Computed values

formula, space group, system, method, remark, result, lab value
orthorhombic K4BrCl3, Imm2, -, DFT (PBEsol), -, volume per atom 39.1 Å3/atom, -
trigonal FeHf5S6, P-31m, -, DFT (PBEsol), not the ground state, ΔEf -1.32 eV per atom, -
orthorhombic PdCo4, Immm, -, DFT-LDA, -, average DOS within approximately ±0.2 eV of the Fermi level 1.163 states/eV per atom; spin polarization around the Fermi energy -73.47 %; maximum local spin moment 1.715 μB, -
trigonal Pd4Te3Se5, P3m1, -, DFT (r2SCAN), -, calculated band gap 0.00 eV, -
LiIrGa2, Fm-3m, -, DFT (PBEsol), -, elastic constant C44 89.05 GPa; Poisson's ratio from the Hill-averaged bulk and shear moduli 0.359, -
L12 PdCu3, Pm-3m, -, DFT (PBEsol), -, volume per atom 12.2 Å3/atom, volume = 12.56 Å³/atom (diffraction)
rhombohedral Al2GaInO6, R-3, -1% uniaxial strain along [0001], PET-OMAD-S (machine-learned potential), -, volume per atom 10.5 Å3/atom, -
Hf3NbC2Si2, P3m1, -, DFT-LDA, -, average DOS within approximately ±0.2 eV of the Fermi level 0.466 states/eV per atom, -
RuB, P63/mmc, -, DFT (r2SCAN), -, bulk resistivity at room temperature 9.1 micro-ohm cm, -
ZnS, R3m, on the lattice of ZnSe, DFT (r2SCAN), -, frequency of the lowest Γ-point optical mode (negative values denote imaginary frequencies) 43.57 1/cm; one-third of the trace of the high-frequency dielectric tensor 5.497; isotropically averaged refractive index n(λ → ∞) 2.345, unstrained ZnS (F-43m): electronic permittivity = 5.13; unstrained ZnS (phase not stated): refractive index = 2.356 (298 K)
tetragonal Pd2ZrSr, P4/mmm, -, hybrid DFT (HSE06), -, average DOS within approximately ±0.2 eV of the Fermi level 0.517 states/eV per atom; ⟨vF⟩ 4.773 10⁵ m/s, -
hexagonal gallium nitride, -, +3% biaxial strain in the (11-20) plane, DFT (PBEsol), -, "elastic strain energy 24.07 meV atom⁻¹; average in-plane normal stress (+ tensile, − compressive) 11.00 GPa", -
monoclinic PbTl2I4, C2/m, -, N12, -, volume per atom 44.4 Å3/atom, -
hexagonal SiGe, P-6m2, +2.4% shear strain between [0001] and [11-20], GFN1-xTB (tight binding), -, elastic strain energy 1.306 meV atom⁻¹; stress in shear 0.755 GPa, -
rhombohedral YScO2, R-3m, on the lattice of LaYO2, HISS, -, calculated band gap 0.00 eV, -
tetragonal AlPb2Ir3, P4/mmm, -, DFT (PBEsol), -, ΔEf 0.12 eV per atom, -
tetragonal GaInSbN, P4/nmm, -, GAM, -, volume per atom 23.3 Å3/atom, -
weberite-type TaLa3O7, -, -1% uniaxial strain along [100], DFT (PBEsol), -, frequency of the lowest Γ-point optical mode (negative values denote imaginary frequencies) -32.19 1/cm; one-third of the trace of the high-frequency dielectric tensor 4.914; isotropically averaged refractive index n(λ → ∞) 2.217, -
rhombohedral HfLa2MgO6, R3, -, MACE-MPA-0 (machine-learned potential), -, frequency of the lowest Γ-point optical mode (negative values denote imaginary frequencies) 71.21 1/cm, -
hexagonal Ti5C2N3, P-6m2, -, HISS, -, volume per atom 9.9 Å3/atom, -
Ra3CaO4, Cmmm, -, optB86b-vdW, doubtful, directional harmonic mean hole mass ⟨1/mh*⟩⁻¹ 0.888 m_e, -
tetragonal lanthanum vanadate, I4_1/a, started as I41/a, DFT (r2SCAN), without LO-TO splitting, top zone-centre optical mode 850 1/cm, "LaVO4 (P21/c): highest zone-centre phonon = 882 cm⁻¹ (single crystal, polarized Raman)"
hexagonal ZnLuMg, P-62m, -, hybrid DFT (HSE06), -, volume per atom 22.0 Å3/atom, -
tetragonal NiHf2La, P4/mmm, -, DFT (PBEsol), -, volume per atom 20.6 Å3/atom, -